DFT results

crystal; space group; case; experiment; theory; remark; result
β-Co; -; [001] axis strained uniaxially by -1%; Co (cubic close-packed (fcc), nanocrystalline, Fm-3m): ordered moment = 1.8 μB (film, 21.6 nm, for Co, 300 K, SQUID magnetometry); PBEsol+SOC; -; "density of states within about 0.2 eV of the Fermi energy 1.156 states/eV per atom; largest atomic spin magnetic moment 1.630 μ_B; magnitude of the largest atomic orbital magnetic moment 0.068 μ_B"
GeWS₂Se₂; No. 164; -; -; LDA; -; density of states within about 0.2 eV of the Fermi energy 0.204 states/eV per atom
zirconium nickel sulfide ZrNi₄S₄; No. 121; -; -; AM05; -; density of states within about 0.2 eV of the Fermi energy 0.837 states/eV per atom
δ-Al₃Ni₂; -; -; -; TM; -; density of states within about 0.2 eV of the Fermi energy 0.263 states/eV per atom
Fe-Sn compound Fe₃Sn₂; No. 166; +3% (0001) biaxial strain; unstrained Fe3Sn2 (rhombohedral, R-3m): ordered moment = 2.02 μB (for Fe, 4.2 K); r²SCAN; -; "density of states within about 0.2 eV of the Fermi energy 0.464 states/eV per atom; spin polarisation near the Fermi level -18.75 %; largest atomic spin magnetic moment 2.537 μ_B"
tetrataenite (NiFe); -; -; Fe0.5Ni0.5 (alloy, Fm-3m): ordered moment = 2.54 μB (single crystal, for Fe, 300 K, disordered, neutron scattering); r²SCAN; -; "density of states within about 0.2 eV of the Fermi energy 0.602 states/eV per atom; mean Fermi speed 5.211 10⁵ m/s; spin polarisation near the Fermi level -55.85 %; largest atomic spin magnetic moment 2.899 μ_B"
MoCuAl2; P4/mmm; -; -; OFR2; -; "density of states within about 0.2 eV of the Fermi energy 0.669 states/eV per atom; mean Fermi speed 3.113 10⁵ m/s"
PSeO; No. 139; -; -; r²SCAN; -; density of states within about 0.2 eV of the Fermi energy 0.143 states/eV per atom
zirconium vanadium chromium carbide ZrV₂CrC₄; No. 160; lattice fixed to that of ZrNb₂CrC₄; -; r²SCAN; doubtful; "density of states within about 0.2 eV of the Fermi energy 0.359 states/eV per atom; spin polarisation near the Fermi level 3.56 %; largest atomic spin magnetic moment 2.579 μ_B"
hafnium zirconium oxide Hf₅ZrO₂; No. 5; -; -; BEEF-vdW; -; density of states within about 0.2 eV of the Fermi energy 0.330 states/eV per atom
calcium vanadium chromium boride CaVCrB₆; No. 44; -0.8% (001) biaxial strain; -; r²SCAN; -; "density of states within about 0.2 eV of the Fermi energy 0.366 states/eV per atom; E_strained − E_unstrained 1.692 meV/atom; mean in-plane normal stress in the tension-positive convention -3.670 GPa"
Pd-Ni-Au-In compound PdNi₂Au₂In; No. 156; -; -; r2SCAN-L; doubtful: the cells may differ in a second way, such as a distortion that only some of them made, so their differences needn't come from the stated change; density of states within about 0.2 eV of the Fermi energy 0.688 states/eV per atom
Mg3Pt2In2; R-3m; -; -; BEEF-vdW; -; density of states within about 0.2 eV of the Fermi energy 0.306 states/eV per atom
barium lanthanum iron oxide BaLaFeO₄; No. 107; -; -; optB88-vdW; -; "density of states within about 0.2 eV of the Fermi energy 0.469 states/eV per atom; spin polarisation near the Fermi level -58.40 %; largest atomic spin magnetic moment 3.238 μ_B"
Sc-Zr-Au compound Sc₃ZrAu₂; No. 123; -; -; AM05; -; density of states within about 0.2 eV of the Fermi energy 0.924 states/eV per atom
gold indium phosphide AuIn₄P₂; No. 12; lattice fixed to that of AuSn₄P₂; -; SG4; -; density of states within about 0.2 eV of the Fermi energy 0.399 states/eV per atom
Sc₂PBi; No. 194; -; -; optB88-vdW; -; density of states within about 0.2 eV of the Fermi energy 0.618 states/eV per atom
Ni2AgRu4; Imm2; -; -; PBEsol; -; density of states within about 0.2 eV of the Fermi energy 0.983 states/eV per atom
Mo-Co-Al compound MoCo₄Al₅; No. 123; +2.4% (001) biaxial strain; -; r²SCAN; -; "density of states within about 0.2 eV of the Fermi energy 0.643 states/eV per atom; mean in-plane normal stress in the tension-positive convention 7.593 GPa"
L12 AlFe₃; -; -; AlFe3 (Fm-3m): ordered moment = 2.14 μB (for Fe, Fe I site); HSE06; -; "density of states within about 0.2 eV of the Fermi energy 0.368 states/eV per atom; spin polarisation near the Fermi level -16.61 %; largest atomic spin magnetic moment 2.789 μ_B"
Pd-Al compound Pd₂Al; No. 194; -; -; r²SCAN; -; "density of states within about 0.2 eV of the Fermi energy 0.266 states/eV per atom; Hill-averaged shear modulus G_H 45.24 GPa; Hill Young's modulus E_H 125.0 GPa; elastic modulus C11 256.7 GPa; elastic modulus C12 192.5 GPa; elastic modulus C13 102.9 GPa"
plutonium rhodium silicide PuRh₂Si₂; No. 139; +2% (100) biaxial strain; -; r²SCAN; not the ground state; "density of states within about 0.2 eV of the Fermi energy 0.711 states/eV per atom; spin polarisation near the Fermi level 45.43 %; largest atomic spin magnetic moment 5.133 μ_B; E_strained − E_unstrained 4.492 meV/atom; mean in-plane normal stress in the tension-positive convention 3.926 GPa"
Au2CuIn2; C2/m; -; -; vdW-DF-cx+SOC; -; density of states within about 0.2 eV of the Fermi energy 0.302 states/eV per atom
strontium gold germanide SrAuGe₂; No. 63; -; -; LDA; -; density of states within about 0.2 eV of the Fermi energy 0.380 states/eV per atom
indium aluminum antimonide In₃AlSb₄; No. 10; +3.6% [100]/[010] shear strain; -; PBEsol; -; "density of states within about 0.2 eV of the Fermi energy 0.594 states/eV per atom; E_strained − E_unstrained 2.542 meV/atom; shear component of the stress tensor 0.806 GPa"
Zr-Pd-Ni-Al compound Zr₃Pd₂NiAl₃; No. 189; [112̄0] axis strained uniaxially by -1%; -; TPSS; -; density of states within about 0.2 eV of the Fermi energy 0.520 states/eV per atom
PdYGeSi; No. 63; +1.5% (010) biaxial strain, out-of-plane dimension fixed; -; PBEsol; -; "density of states within about 0.2 eV of the Fermi energy 0.323 states/eV per atom; E_strained − E_unstrained 5.087 meV/atom; mean in-plane normal stress in the tension-positive convention 3.050 GPa"
PdNiSi; P4/nmm; -; -; vdW-DF2; -; "density of states within about 0.2 eV of the Fermi energy 0.168 states/eV per atom; Hill-averaged shear modulus G_H 52.72 GPa; Hill Young's modulus E_H 140.1 GPa; elastic modulus C11 177.1 GPa; elastic modulus C12 108.8 GPa; elastic modulus C13 103.4 GPa"
Fe-Pt-Zn compound FePt₄Zn; No. 123; -4.5% (001) biaxial strain, out-of-plane dimension fixed; -; PBEsol; -; "density of states within about 0.2 eV of the Fermi energy 0.630 states/eV per atom; spin polarisation near the Fermi level 1.87 %; largest atomic spin magnetic moment 2.688 μ_B; orbital part of the moment on the most strongly magnetic element 0.060 μ_B; E_strained − E_unstrained 114.1 meV/atom; mean in-plane normal stress in the tension-positive convention -32.39 GPa"
Ag-In compound AgIn; No. 221; -; -; PBEsol; -; "density of states within about 0.2 eV of the Fermi energy 0.392 states/eV per atom; mean Fermi speed 11.75 10⁵ m/s"
hafnium germanide Hf₂Ge; No. 140; [110] axis strained uniaxially by +3%; -; vdW-DF3-opt1; -; "density of states within about 0.2 eV of the Fermi energy 0.420 states/eV per atom; σ_uniaxial (tensile > 0) 5.914 GPa"
cobalt platinum ruthenium silicide CoPtRu₂Si₅; No. 156; -; -; HSE06; -; density of states within about 0.2 eV of the Fermi energy 0.249 states/eV per atom